Simulation summary

Q: What does DFT (PBE) give for Ni4DyB [P6/mmm, hexagonal]?
A: The shear modulus μ is 78 GPa and the modulus of elasticity is 201 GPa.

Q: What does r2SCAN meta-GGA give for CaCrF4 [P4/mcc]?
A: The formation enthalpy is -3.4 eV per atom.

Q: What does r2SCAN meta-GGA give for Sc2Ba2O5 [P4/mmm, tetragonal]?
A: The formation enthalpy is -3.4 eV per atom.

Q: What does r2SCAN meta-GGA give for TiZnLi2O4 [P21, monoclinic]?
A: The total magnetic moment per atom is 0.0 μ_B/atom.

Q: What does r2SCAN+D3 give for Sb6O11 [P1, triclinic]?
A: The crystal density is 6.36 g/cm3 and the decomposition energy (negative if stable) is 75 meV atom⁻¹.

Q: What does r2SCAN meta-GGA give for ScFrS2 [I-42d, tetragonal]?
A: The theoretical Eg is 3.1 eV.

Q: What does a Pourbaix diagram (r2SCAN, with tabulated energies of ions and oxides) give for Cd3Ba4O4S3 [P63mc, hexagonal] (pH: 7)?
A: The ΔG_pbx (pH 7, 1.23 V) is 2.23 eV per atom, the proportion of atoms other than O and H forming aqueous or gaseous species at 1.23 V and pH 7 is 100 % and the volume of O-bearing solid corrosion products normalized to the volume of material consumed (pH 7, 1.23 V) is 0.0.

Task: estimate the r2SCAN+rVV10 result for TaRb2F6 [I4/mmm, tetragonal].
Answer: theoretical direct band gap 0.87 eV

Task: estimate the PBEsol, quasi-harmonic to first order result for AlSrSiN3 [P21, monoclinic].
Answer: average linear thermal expansion coefficient at 300 K (PBEsol) 3.8 ppm/K, average linear thermal expansion coefficient from 300 to 1000 K calculated with PBEsol 5.4 ppm/K and Grüneisen γ (PBEsol, 300 K) 0.81

Q: What does HSE06 hybrid DFT give for Ag3CsO2 [P-3m1, trigonal]?
A: The theoretical Eg is 2.6 eV.

Task: estimate the r2SCAN meta-GGA result for Re5VB3 [C222, orthorhombic].
Answer: V/N 11 A^3/atom

Q: What does r2SCAN meta-GGA give for InAu3 [R-3m, rhombohedral]?
A: The total magnetic moment per atom is 0.0 μ_B/atom.

Q: What does DFT (PBEsol) give for Sm4Tl3Si2 [Cmmm] (remark: 4f moments left out)?
A: The total magnetic moment per atom is 0.0 μ_B/atom.

Q: What does r2SCAN+rVV10 give for InNa3Cl6 [Cmcm, orthorhombic]?
A: The total magnetic moment per atom is 0.0 μ_B/atom.

Task: estimate the PBEsol+DMFT at 600 K with a fixed double counting, paramagnetic result for KNi2Te2 [I4/mmm] (double counting: fixed, kelvin: 600).
Answer: DMFT gap in the paramagnetic phase 0.0 eV, DMFT mass enhancement 1.8, DMFT electronic specific heat coefficient per formula unit 24.3 mJ/(mol K²), largest dynamically screened local magnetic moment along a single axis in the paramagnetic phase (DMFT) 0.3 μB and maximum instantaneous local moment along a single axis (DMFT) 1.02 μB

Task: estimate the diffusion Monte Carlo on cohesion (with LDA's fixed nodes, against r2SCAN+rVV10) result for ZrSiO4 [I41/amd].
Answer: change in cohesive energy on going from DFT to diffusion QMC -0.14 eV per atom

Task: estimate the HSE06 hybrid DFT result for Cs3Cu3Sb2 [R-3m].
Answer: V/N 36 A^3/atom

Task: estimate the r2SCAN+D4 result for Cd2As3I [C2/c, monoclinic].
Answer: V/N 27 A^3/atom
When it is measured, the volume is 26.35 Å³/atom (diffraction).

Q: What does r2SCAN meta-GGA give for Y2ScB4N [P63/mmc]?
A: The crystal density is 4.87 g/cm3, the decomposition energy (negative if stable) is 62 meV atom⁻¹, the E_coh per atom is 6.23 eV per atom and the total DOS at the Fermi energy is 0.24 per eV per atom.

Task: estimate the r2SCAN meta-GGA result for W2Co5Al3 [I4/m].
Answer: formation enthalpy -0.3 eV per atom

Q: What does r2SCAN linear response, Monte Carlo give for FeLaSrO4 [P4/mmm, tetragonal]?
A: The linear-response Néel temperature TN is 632 K.
Experiment gives FeLaSrO4 (K2NiF4 type, I4/mmm) a Néel temperature of 380 K.

Q: What does r2SCAN meta-GGA give for VPt3O8 [P2/m, monoclinic]?
A: The V/N is 11 A^3/atom.

Task: estimate the r2SCAN+U result for sodium manganese trifluoride [Fdd2, orthorhombic].
Answer: largest site-resolved magnetic moment 4.25 μB, spontaneous magnetization 0.82 T and energy gain of the FM state over the most stable alternative spin configuration 2 meV per magnetic atom

Task: estimate the r2SCAN+rVV10 result for Hg2CuCsTe3 [P42/mmc, tetragonal].
Answer: V/N 34 A^3/atom

Q: What does r2SCAN+U give for VCrO2 [P2/c, monoclinic] (remark: the magnetic order is undecided)?
A: The largest site-resolved magnetic moment is 3.03 μB, the spontaneous magnetization is 0.49 T and the energy gain of the FM state over the most stable alternative spin configuration is -163 meV per magnetic atom.

Task: estimate the r2SCAN+rVV10 result for manganese oxyhydroxide [Pna21, orthorhombic].
Answer: total magnetic moment per atom 1.0 μ_B/atom

Task: estimate the r2SCAN+D4 result for arsenic trioxide [P212121, orthorhombic].
Answer: crystal density 3.96 g/cm3
Experimentally, As2O3 (phase not stated) has a density of 3860 kg/m³ (293 K).

Q: What does r2SCAN meta-GGA give for SnTh2 [P63/mmc, hexagonal]?
A: The formation enthalpy is -0.4 eV per atom.

Q: What does r2SCAN meta-GGA give for Cu3AsS3 [R3c, rhombohedral]?
A: The bulk modulus is 48 GPa.

Task: estimate the PBE0 result for Ba4Mg3C8O22 [P-1, triclinic].
Answer: theoretical Eg 5.6 eV

Q: What does r2SCAN meta-GGA give for Cd7Ti2B2 [P-6m2, hexagonal]?
A: The shear modulus μ is 32 GPa and the modulus of elasticity is 81 GPa.

Q: What does r2SCANh give for Al2ZnLi2S5 [P21, monoclinic]?
A: The formation enthalpy is -1.4 eV per atom.